First-principles data

## Hf5Nb3 (R-3m)
r²SCAN results
calculated energy gap: 0.00 eV

## GaAlO3 (R3c)
r2SCANh results
calculated energy gap: 5.85 eV
lab value: GaAlO3 (alloy, R-3c): band gap 6.45 eV (film, XPS energy-loss onset)

## Mn2CrSbS6 (C2/m)
r2SCAN+rVV10 results
calculated energy gap: 0.00 eV

## Sr2ZrSe4 (Pbam)
r2SCAN+rVV10 results
calculated energy gap: 1.18 eV

## MgAuInSe2 (P-3)
r2SCAN+rVV10 results
calculated energy gap: 0.00 eV

## NbCu2 (P6/mmm), no spin
r²SCAN results
calculated energy gap: 0.00 eV

## Li2TaO3(OH) (I-4)
HSE06 results
calculated energy gap: 6.01 eV

## Li12AgTi5Si6O29 (Cm)
HSE06 results
calculated energy gap: 2.22 eV

## Sm2CrCo3Si4 (P-4m2)
r²SCAN results
remark: 4f levels left out
calculated energy gap: 0.00 eV

## stannite Ag2CdGeSe4
HSE06 results
calculated energy gap: 0.88 eV

## vanadium dioxide (Cmcm)
HSE06 results
calculated energy gap: 2.20 eV
lab value: VO2 (monoclinic, P21/c): band gap 0.7 eV (low-temperature semiconducting phase)

## BiGaO3 (Cm)
HSE06 results
calculated energy gap: 3.17 eV

## AlReO4 (I41md)
HSE06 results
calculated energy gap: 0.10 eV

## BaCr2TiO6 (Cmcm)
r2SCAN+U results
calculated energy gap: 2.96 eV

## cuprous ferrite (P41212)
HSE06 results
calculated energy gap: 3.00 eV
lab value: CuFeO2 (delafossite, R-3m): band gap 1.5 eV (indirect, approximate)

## ZnWN2 (R3m)
HSE06 results
calculated energy gap: 0.64 eV

## palladium dioxide (P-3m1)
HSE06 results
calculated energy gap: 2.46 eV

## Sr2MnO3 (Pmn21)
HSE06 results
calculated energy gap: 2.34 eV

## BiPuO4 (R-3m)
HSE06 results
calculated energy gap: 1.85 eV

## Cu3BeO4 (P42/mmc)
HSE06 results
calculated energy gap: 2.49 eV

## SrGa2GeN4 (I-42m)
r²SCAN results
calculated energy gap: 1.28 eV

## Ba2PdTeO6 (I4/m)
HSE06 results
calculated energy gap: 2.38 eV

## LaMnAlO4 (P1)
r2SCAN+U results
calculated energy gap: 2.49 eV

## SrY2Te4 (C2/m)
HSE06 results
calculated energy gap: 1.63 eV

## Cs2Fe2HfO3(PO4)2 (R3)
HSE06 results
calculated energy gap: 1.93 eV

## CsPbBSe3 (P213)
an optimally tuned hybrid with spin-orbit coupling results
calculated energy gap: 3.08 eV

## TiMo2N4 (C2/m)
r²SCAN results
calculated energy gap: 0.00 eV

## Mn2Al9 (Cmcm)
r²SCAN results
calculated energy gap: 0.00 eV

## Mg2Ge2O4(O2) (Pmma)
DD-RSH-CAM with spin-orbit coupling results
calculated energy gap: 5.84 eV
lab value: Mg2Ge2O4(O2) (Pbca): optical gap 5.68 eV (polycrystal, 295 K, diffuse reflectance)

## MnTcO3 (Pnma)
HSE06 results
calculated energy gap: 2.00 eV

## AsSe2 (C2)
G0W0 with spin-orbit coupling results
calculated energy gap: 1.86 eV

## germanium(IV) sulfide (I-4)
HSE06 results
calculated energy gap: 3.90 eV
lab value: GeS2 (amorphous): optical gap 3.15 eV